Computed values

Q: What does PET-OMat-S (machine-learned potential) give for Sn4Cu3Au4Pd [C2/m, monoclinic]?
A: The lowest optical-branch frequency at the BZ center (negative for an imaginary mode) is 20.36 1/cm.

Task: estimate the PET-OMat-S (machine-learned potential) result for CoIr3 [Cmmm, orthorhombic] (ε_biax = +2.25% in the (001) plane).
Answer: V/N 14.2 Å³ per atom

Q: What does r²SCAN give for Ge2In2STe4 [Cm, monoclinic] (remark: doubtful: the result may have an error that comes from the set-up or the analysis)?
A: The average distance from the In site to the atoms in its nearest-neighbour shell is 2.949 Å.

Task: estimate the HSE06 result for In2ScYN4 [Cm, monoclinic] (+4.5% shear deformation between [001] and [010]).
Answer: calculated energy gap 2.10 eV

Task: estimate the PET-MAD-S 1.6 (machine-learned potential) result for ZrCs2F4I2 [P4/mmm, tetragonal].
Answer: V/N 26.9 Å³ per atom

Task: estimate the optB88-vdW result for gray As [R-3m, rhombohedral] (pressure: 2 GPa, input structure: R-3m).
Answer: enthalpy relative to the Cmce phase -35.22 meV/atom

In the lab, GeO2 (P42/mnm) shows a band gap of 4.68 eV (rutile, 10 K, optical absorption).
Task: estimate the GW (G₀W₀@LDA) result for rutile GeO2 [P4_2/mnm, tetragonal].
Answer: calculated direct band gap 3.079 eV

Experimentally, unstrained TiMn2 (P63/mmc) has a volume of 13.27 Å³/atom (diffraction).
Q: What does PBE give for TiMn2 [P63/mmc] (+2% biaxial strain in the (0001) plane)?
A: The V/N is 12.9 Å³ per atom.

Q: What does HSE06@PBE give for MoW2O9 [Cmmm, orthorhombic]?
A: The calculated energy gap is 1.89 eV.

Q: What does PBEsol give for HgCd2Te3 [I-4m2, tetragonal]?
A: The unit-cell edge length a is 4.602 Å, the c is 19.48 Å, the density is 6.505 g/cm3 and the average nearest-neighbor distance is 2.814 Å.

Task: estimate the PBE result for In7PAs3Sb3 [Imm2, orthorhombic] ((001) in-plane biaxial strain of -3%, no out-of-plane cell relaxation).
Answer: strain energy Es 19.06 meV/atom and mean biaxial stress (tension positive) -3.395 GPa

When CrLaO3 (R-3c) is measured, the volume is 11.79 Å³/atom (diffraction).
Task: estimate the PBEsol result for CrLaO3 [R-3c, rhombohedral].
Answer: V/N 11.4 Å³ per atom

Task: estimate the PET-OMat-S (machine-learned potential) result for Sn2CuPd5 [Pmm2, orthorhombic].
Answer: Voigt–Reuss–Hill shear modulus 21.44 GPa and isotropic Young's modulus in the Voigt–Reuss–Hill (VRH) scheme 61.28 GPa

Task: estimate the PBEsol result for TiZrHfN3 [P3m1, trigonal] (constrained to the HfZrVN3 lattice).
Answer: density of electronic states g(E) within roughly 0.2 eV on either side of the Fermi level 0.321 states/eV per atom

In experiments on unstrained CrAgSe2 (ordered layered phase, R3m), the band gap is 0.5 eV (single crystal, optical conductivity from reflectivity).
Q: What does PBE0 give for CrAgSe2 [R3m, rhombohedral] (ε_biax = +1% in the (0001) plane)?
A: The calculated energy gap is 1.57 eV.

Task: estimate the LDA result for FeLaS3 [Pm-3m, cubic].
Answer: V/N 17.9 Å³ per atom

Q: What does vdW-DF2 give for IrRhCo2 [R-3m] (+0.75% shear strain between [0001] and [1-100])?
A: The net magnetic moment μ is 1.18 μB/atom.

Q: What does SevenNet-0 (machine-learned potential) give for GeSb2Se2Te2 [I-4m2]?
A: The V/N is 30.1 Å³ per atom.

Q: What does PET-MAD-S 1.6+D3(BJ) (machine-learned potential) give for GaInSe2 [P6_3mc, hexagonal]?
A: The Voigt–Reuss–Hill shear modulus is 17.03 GPa, the isotropic Young's modulus in the Voigt–Reuss–Hill (VRH) scheme is 43.02 GPa, the elastic stiffness constant C11 is 80.58 GPa, the elastic stiffness constant C12 is 23.75 GPa, the elastic stiffness constant C13 is 11.05 GPa and the elastic stiffness constant C33 is 39.87 GPa.

Q: What does GW (G₀W₀@PBE) give for YLaO3 [P3m1, trigonal] (ε_biax = -2.4% in the (11-20) plane)?
A: The calculated energy gap is 5.41 eV.

Task: estimate the MACE-MPA-0 (machine-learned potential) result for Al3NP2 [C222, orthorhombic] (uniaxial [100] strain of +1%).
Answer: strain energy Es 0.383 meV/atom and stress along the uniaxial loading direction (positive for tension) 0.742 GPa

Task: estimate the PET-OMat-S (machine-learned potential) result for Ag3AuCu2Sn2 [Amm2] (-2.25% biaxial strain in the (001) plane).
Answer: strain energy Es 4.565 meV/atom and mean biaxial stress (tension positive) -1.643 GPa

Task: estimate the PBE result for Co3RuSi4 [R3, rhombohedral] (ε_biax = +0.75% in the (0001) plane).
Answer: density of electronic states g(E) within roughly 0.2 eV on either side of the Fermi level 0.581 states/eV per atom, spin polarisation of the electronic states near the Fermi level -50.94 %, max. atomic spin moment ms 0.291 μ_B, strain energy Es 1.501 meV/atom and mean biaxial stress (tension positive) 2.695 GPa

Task: estimate the PBEsol result for Cd3F2Br4 [I4/mmm, tetragonal] (ε_biax = +0.8% in the (001) plane).
Answer: strain energy Es 0.762 meV/atom and mean biaxial stress (tension positive) 0.502 GPa

In experiments on PbSnO3 (Fd-3m), the volume is 15.39 Å³/atom (diffraction).
Task: estimate the PET-OMAD-S (machine-learned potential) result for PbSnO3 [P4mm].
Answer: V/N 13.7 Å³ per atom

Q: What does vdW-DF-C09 give for ZnLiP [F-43m, cubic]?
A: The compression modulus is 71 GPa.

Experimentally, ScF3 (Pm-3m) has a bulk modulus of 60 GPa (powder, high-pressure diffraction in silicone oil).
Task: estimate the r2SCAN+SOC result for ScF3 [Pm-3m].
Answer: compression modulus 99 GPa

Task: estimate the PBE+D3(BJ) result for Sn4S3Se5 [Cm].
Answer: unit-cell edge length a 24.66 Å, b lattice parameter 3.779 Å, c 6.532 Å, density 5.454 g/cm3, average nearest-neighbor distance 2.648 Å and angle between the a and c axes of the conventional cell 105.0 °

Q: What does PBE give for Na2Au2TeSe [Amm2] (on the lattice of Ag2Au2TeSe)?
A: The average nearest-neighbor distance is 2.798 Å and the Na-site bond length averaged over the 2 nearest neighbours is 3.226 Å.

Q: What does r²SCAN give for Sn2InCu3Ag2 [Pm, monoclinic] (ε_biax = -1% in the (100) plane)?
A: The maximum distance from Cu to its first-shell neighbors is 2.914 Å and the strain perpendicular to the (100) plane is 1.128 %.

Task: estimate the GFN1-xTB (tight binding) result for Mo2W2S5Se3 [Cm, monoclinic] (+4.5% shear deformation between [001] and [010]).
Answer: electron band mass 0.88 m0

Experimentally, Zn3MgO4 (alloy, P63mc) has a band gap of 3.83 eV (film, optical absorption).
Q: What does GW (G₀W₀@PBE) give for Zn3MgO4 [P3m1, trigonal] (uniaxial [0001] strain of -1%)?
A: The calculated energy gap is 2.57 eV.